In5Ga3As8 (C2/m, no. 12); BEEF-vdW (remark: doubtful: it includes the strain energy of another functional's geometry); formation energy: 0.02 eV atom⁻¹
HfTi4N5 (I4/mmm); rev-vdW-DF2 (remark: doubtful: it includes the strain energy of another functional's geometry); formation energy: -1.99 eV atom⁻¹
TaTi3Bi2P2 (P3m1, no. 156); LDA; mean atomic volume: 18.0 Å3/atom
VCu (Pm-3m, no. 221); r2SCAN; ρ_calc: 7.526 g/cm³; mean NN distance: 2.541 Å; lattice parameter a: 2.934 Å; Cu-site bond length averaged over the 8 nearest neighbours: 2.541 Å
LiAgHgSnS3Te (Cc); PET-OMat-S (machine-learned potential); polycrystalline shear modulus in the Voigt-Reuss-Hill approximation: 11.97 GPa; Hill-averaged Young's modulus: 31.76 GPa; Γ-point frequency of the computational cell's topmost phonon branch: 398.7 cm-1; configurational energy (P1 ordering taken as zero): 54.32 meV per atom; Poisson's ratio (Hill): 0.327; longitudinal sound speed in the polycrystalline material: 3.016 km s⁻¹
SnNb2O6 (C2/c), -1.2% uniaxial strain along [100]; HSE06; calculated band-gap energy: 2.49 eV [lab value: unstrained SnNb2O6 (C2/c): band gap = 2.4 eV]
ScBi3Se4Te2 (Cm, no. 8); rev-vdW-DF2; formation energy: -0.61 eV atom⁻¹
S2As2O9 (P21/c), at 1 GPa; optB88-vdW (remark: doubtful: the result may have an error that comes from the set-up or the analysis); average electron effective mass: 1.66 m_0
Sr3GeO (Pnma, no. 62), -1.2% strain applied along the [010] axis; PBEsol0 (remark: doubtful: the k-mesh, or the interpolation on it, may be too coarse); calculated direct band gap: 1.352 eV
MgCd5S5Se (P3m1, no. 156); HSEsol; calculated direct band gap: 1.744 eV; hole effective mass (harmonic mean over directions): 0.456 m_0
Pd3Pb (Pm-3m); PBEsol; formation energy: -0.30 eV atom⁻¹ [lab value: formation enthalpy = -118.4 kJ/mol, or -0.3068 eV/atom (high-temperature direct synthesis calorimetry)]
LiMnAs (P4/nmm), on the lattice of CrMnAs; PBEsol; mean NN distance: 2.334 Å; Li-site bond length averaged over the 12 nearest neighbours: 2.590 Å
KCd2InS4 (I-42m, no. 121); r2SCAN (remark: doubtful: it relaxed to a cell whose proportions differ from the given one's by over 8%); mean atomic volume: 26.7 Å3/atom
Al4InP2Sb3 (Imm2), -0.75% uniaxial strain along [001]; r2SCAN; mean atomic volume: 26.5 Å3/atom
MnCo4Ni4 (I4/mmm); r2SCAN; formation energy: -0.04 eV atom⁻¹
WMo8 (I4/mmm, no. 139); EAM (force field) (remark: without LO-TO splitting); ω_max(Γ): 256 cm-1
Tl3AgH4 (Imm2, no. 44); HLE16; orientationally averaged electronic relative permittivity εr,∞: 7.797; mean long-wavelength refractive index: 2.792
Rh5GaP (P4/mmm, no. 123); optB88-vdW; formation energy: -0.37 eV atom⁻¹
Ga4Al3N7 (R3m, no. 160); HSE06; average electron effective mass: 0.35 m_0
TaWMoCo5 (Amm2, no. 38); PET-OMat-S (machine-learned potential); bulk modulus B: 237 GPa
Cr2TaNb2N5 (P1); PET-OMat-S (machine-learned potential); bulk modulus B: 248 GPa
Be2CuScTe4 (Ama2, no. 40); PBEsol; formation energy: -0.41 eV atom⁻¹
Sc2Fe2Zn (Immm, no. 71); LDA; density of states within about 0.2 eV of the Fermi energy: 1.058 states/eV per atom; spin polarization P close to the Fermi level: -32.52 %; max. atomic spin moment ms: 1.187 μ_B
TiTa2W6 (P-31m, no. 162); r2SCAN; calculated band-gap energy: 0.00 eV